With r2SCAN+D4, we obtain for BiZr4Te3 (P-6m2) a volume of 24 Å³/atom.

With DFT-r2SCAN, we obtain for the (102) surface of Bi31NiO32Se16 (P4mm) (remark: may be polar) a surface energy of 0.5 J/m2.

With r2SCAN+rVV10, without spin-orbit coupling, over all directions, we obtain for Ca$_4$ZnO$_5$ (R$\bar{3}$m, no. 166) a mean electron mass of 0.68 m_e.

With DFT-r2SCAN, we obtain for Ba$_{24}$Pt$_3$Ti$_{20}$SiO$_{72}$ (P3m1, no. 156) a net moment of 0.0 μB/atom.

With DFT-r2SCAN, we obtain for a (105)-oriented surface of La$_5$Sb$_4$Te (Immm, no. 71) a work function of 3.3 eV.

Calculations on Li$_{16}$Fe$_8$GaB$_7$O$_{32}$ (C2, no. 5) with DFT-HSE06 yield a calculated band gap of 4.2 eV.

With DFT-r2SCAN, we obtain for Gd3LuMo6O24 (P1) (remark: the magnetic order is undecided) a net moment of 0.6 μB/atom.

With DFT-r2SCAN, we obtain for Gd5Ru2O12 (C2/m) an elongation of the equilibrium shape of 1.19, a flatness of the equilibrium shape of 1.139, a share of the equilibrium shape on its main form of face of 51 %, a mean surface energy of the equilibrium shape of 1.18 J/m², a formation energy of a 5 nm particle of -2.791 eV per atom and a sphericity of the equilibrium shape of 0.87.

Calculations on K3AsSe4 (Pnma) with DFT-r2SCAN yield a density of 3.27 g/cm³, an energy above competing phases of -18 meV/atom and a cohesive energy of 2.92 eV/atom.

Calculations on the (010) surface of Co2P2O7 (P21/c) with r2SCAN+U+rVV10 yield a surface energy of 0.8 J/m2.

With DFT-r2SCAN, we obtain for dilute-limit Sb incorporation in cobalt digermanide (CoGe$_2$) (Cmce, no. 64) a heat of solution of Sb of 0.37 eV, a heat of solution of Sb at saturation of 0.49 eV and a change of volume by one atom of Sb of 7.7 Å³.

Calculations on V$_{15}$WP$_{64}$ (C2, no. 5) with DFT-r2SCAN yield a density of 3.68 g/cm³, an energy above competing phases of 0 meV/atom and a cohesive energy of 4.12 eV/atom.

Calculations on BaZrTeO$_6$ (P312, no. 149) with DFT-r2SCAN yield a density of 5.14 g/cm³, an energy above competing phases of 14 meV/atom and a cohesive energy of 5.54 eV/atom.

With r2SCAN+rVV10, we obtain for interstitial N in Cd4TeSe3 (P-43m) a binding energy of one added N atom of -3.32 eV, a volume that one added N atom takes up of 10.5 Å³ and a change of the cell's net moment with one N atom added of 1 μB.

Calculations on Lu$_2$MoO$_6$ (C2/c, no. 15) with the study of doping limits (r2SCAN, against HSE06's band edges) yield a n-type doping limit below the conduction-band bottom of 0.00 eV, a p-type doping limit above the valence-band top of 1.33 eV and a lower doping limit of 0.00 eV.

With r2SCAN+rVV10, we obtain for Zr$_5$Sn$_4$ (P6$_3$/mcm, no. 193) a bulk modulus of 114 GPa.

With r2SCAN+rVV10, we obtain for a (110)-oriented surface of YbNiSb half-Heusler a work function of 3.6 eV.

Calculations on the (20-1) surface of Co3Se4 (C2/m) with DFT-r2SCAN yield a surface energy of 0.4 J/m2.

With DFT-HSE06, we obtain for gamma-germanium nitride an energy of formation of 0.0 eV/atom. Measurements on Ge3N4 (phase not stated) find a formation enthalpy of -63 kJ/mol, or -0.0933 eV/atom.

With DFT-r2SCAN, we obtain for DyMn2Si2 (I4/mmm) a bulk modulus of 131 GPa.

Calculations on TaNbMo (Fmm2, no. 42) with DFT-r2SCAN yield an energy of formation of -0.1 eV/atom.

With DFT-r2SCAN, we obtain for a (110)-oriented surface of iron(III) tantalate (FeTaO$_4$) (I4$_1$md, no. 109) (remark: on (110), next to Fe, O and Ta) an energy of H2's fragments side by side in r2SCAN of 0.15 eV.

Calculations on the (331) facet of Tb-Pd-Sn compound TbPd2Sn (Fm-3m, #225) with DFT-r2SCAN yield a surface energy of 1.2 J/m2.

With DFT-PBEsol, we obtain for a (110)-oriented surface of Pt$_3$Si (Pnma, no. 62) a work function of 5.4 eV.

Calculations on Ti$_7$SiN$_8$ (Fm$\bar{3}$m, no. 225) with DFT-r2SCAN yield a bulk modulus of 290 GPa.

With r2SCAN+rVV10, we obtain for CrSiSe$_3$ (R$\bar{3}$, no. 148) an elongation of the equilibrium shape of 1, a flatness of the equilibrium shape of 4.88, a share of the equilibrium shape on its main form of face of 68 %, a mean surface energy of the equilibrium shape of 0.35 J/m², a formation energy of a 5 nm particle of -0.578 eV per atom and a sphericity of the equilibrium shape of 0.63.

Calculations on sodium tetrabromogallate (NaGaBr$_4$) (Pnma, no. 62) with G0W0 with spin-orbit coupling yield a calculated band gap of 6.2 eV.

With HSE06 with spin-orbit coupling, we obtain for hexagonal ZnIn2S4 (P-3m1) a calculated band gap of 1.0 eV. Experimentally, ZnIn2S4 (phase not stated) has a band gap of 2.6 eV (single crystal, photoelectric measurements).

With DFT-r2SCAN, we obtain for antiperovskite Ca$_3$BiN a volume of 23 Å³/atom. When it is measured, the volume is 23.36 Å³/atom (diffraction).

With G0W0 with the Bethe-Salpeter equation (from r2SCAN), we obtain for Hg(C$_5$H$_3$N$_6$)$_2$·2H$_2$O (P2$_1$/c, no. 14) (remark: estimated for the indirect exciton, with the direct one at 3.41 eV) a calculated optical gap by G0W0 and the Bethe-Salpeter equation of 3.30 eV.

With DFT-r2SCAN, we obtain for Ag2BeSiSe4 (I-4) an electronic permittivity by r2SCAN of 6.91.

With DFT-r2SCAN, we obtain for niobium phosphide (NbP) (P$\bar{6}$m2, no. 187) a density of 6.42 g/cm³, an energy above competing phases of 11 meV/atom, a cohesive energy of 6.01 eV/atom and a states at Fermi level of 0.19 per eV per atom. In the lab, NbP (tetragonal, I41md) shows a density of 6.5 g/cm³ (298 K).